Calculated properties

- Ge1 O4 Zr1 (P4/nbm, tetragonal): MACE-MPA-0 (machine-learned potential) (remark: without LO-TO splitting) top zone-centre optical mode 733 cm-1; vs measured: Ge1 O4 Zr1 (I41/a): highest zone-centre phonon 802 cm⁻¹ (powder, Raman spectroscopy)